Computed values

We ran r2SCAN on trigonal In2O3 in P3121 (-1% biaxial strain in the (11-20) plane) and found that its electron effective mass is 0.15 m_e. In the lab, unstrained In2O3 (Ia-3) shows an electron mass of 0.3 m_e (density-of-states).
When rock salt AgF is calculated with PBEsol, the mean Fermi velocity is 2.145 10⁵ m/s.
When monoclinic ordered In0.5Al1.5O3 in Cm (-1.5% biaxial strain in the (100) plane) is calculated with PBEsol, the longest distance from Al to its first shell of neighbours is 2.031 Å and the strain normal to the (100) plane is 1.804 %.
We ran PBEsol on hexagonal Be5Sc in P6/mmm (-1% biaxial strain in the (0001) plane) and found that its calculated band gap is 0.00 eV.
When cubic FeSi in Pm-3m is calculated with revPBE, the mean Fermi velocity is 2.070 10⁵ m/s.
When monoclinic PbSnSTe in C2/m (-0.5% uniaxial strain along [010]) is calculated with revTPSS (remark: doubtful: the gap is so narrow that the bands may be crossed or inverted), the calculated smallest direct gap is 0.127 eV.
When orthorhombic TiTa2NbO8 in Cmm2 is calculated with PET-OMat-S (machine-learned potential), the bulk modulus is 230 GPa.
When GaAlN2 in P3m1 is calculated with SCAN, the calculated smallest direct gap is 3.472 eV.
When tetragonal Pb2ZrSnO6 in P4mm is calculated with LDA, the electron effective mass is 0.34 m_e.
We ran PBE on monoclinic AuCu3Sn4 in P2/m (+1.6% biaxial strain in the (001) plane) and found that its density of states within about 0.2 eV of the Fermi level is 0.357 states/eV per atom and its mean in-plane stress, positive in tension is 1.481 GPa.
When rhombohedral SnSb2P2I2 in R3m is calculated with LAK (remark: doubtful: it includes the strain energy of another functional's geometry), the formation energy is 0.14 eV/atom.
When K3Rb3Bi2 in P-6m2 is calculated with MACE-MPA-0 (machine-learned potential), the lowest optical phonon at the zone centre (negative if imaginary) is 22.98 cm⁻¹.
When monoclinic TaNi3GeSi3 in Pm (+1.5% biaxial strain in the (001) plane) is calculated with PET-OMat-S (machine-learned potential), the volume is 13.8 Å³/atom.
When cubic ScZrCo4 in F-43m is calculated with r2SCAN, the density of states within about 0.2 eV of the Fermi level is 0.977 states/eV per atom.
When TiTaSiGe in Pmmm is calculated with PET-OMat-S (machine-learned potential), the shear modulus (Hill average) is 54.08 GPa and the Young's modulus (Hill average) is 144.3 GPa.
We ran PBE+D3(BJ)-ATM on cubic GaN (+2.4% biaxial strain in the (001) plane) (remark: without LO-TO splitting) and found that its highest zone-center phonon is 516 cm-1. Experiment gives unstrained GaN (F-43m) a highest zone-centre phonon of 552 cm⁻¹.
We ran HSE06@PBE on orthorhombic CaPbZr2O6 in Pmm2 and found that its calculated band gap is 4.67 eV.
When tetragonal ordered Mg0.5Hg0.5Cl2 in P-4m2 (at 4 GPa) is calculated with LDA, the volume is 20.7 Å³/atom.
We ran PBE on SnGe2Te3 in Cm (-1% biaxial strain in the (100) plane) and found that its calculated band gap is 0.24 eV.
We ran PET-OMat-S (machine-learned potential) on monoclinic Ga5AlNAs5 in Pm and found that its shear modulus (Hill average) is 41.76 GPa, its Young's modulus (Hill average) is 104.1 GPa, its Poisson's ratio (Hill average) is 0.247, its Vickers hardness (empirical estimate) is 6.305 GPa, its longitudinal speed of sound in a polycrystal is 4.984 km/s and its transverse speed of sound in a polycrystal is 2.889 km/s.
When rhombohedral ordered Ge0.75Sn0.25 in R3m is calculated with SevenNet-l3i5 (machine-learned potential), the volume is 26.3 Å³/atom.
We ran optB88-vdW on orthorhombic ordered SnZr0.5Ti0.5O3 in Pmm2 (+2% uniaxial strain along [001]) and found that its calculated band gap is 1.72 eV.
We ran PET-OMAD-S (machine-learned potential) on rhombohedral YAlN2 in R3m and found that its volume is 14.1 Å³/atom.
We ran r2SCAN on cubic Y4Sb2Te3 in P-43m (at 4 GPa) (remark: doubtful) and found that its shortest distance from Sb to its first shell of neighbours is 2.972 Å.